First-principles data

According to GW (G0W0@PBEsol), In2AlGaP4 [Cm] has a theoretical bandgap of 1.77 eV. In experiments on Al0.25Ga0.25In0.5P (alloy, F-43m), the band gap is 2.25 eV (disordered alloy, at direct-indirect crossover composition).
According to GFN1-xTB (tight binding), Nb substituting for Mo (next to 6 S) in MoSSe [P-6m2] (1 in 8) (remark: doubtful: it relaxed to a cell whose proportions differ from the given one's by over 8%) has a theoretical max. energy gap near EF of 0.790 eV and a theoretical HOMO-LUMO gap of 0.000 eV. Experiment gives MoSSe (P3m1) a band gap of 1.96 eV (film, 1 layer, 13 K, scanning tunnelling spectroscopy).
At the MACE-MPA-0 (machine-learned potential) level, a neutral Au-on-In antisite (site 3 of 5) in Au4In7Sb [Amm2] (24-atom cell, from the pure elements) shows a formation enthalpy of 0.29 eV.
At the PBE+D3(BJ) level, In4AlB3Sb4As4 [Imm2] shows a theoretical bandgap of 0.00 eV.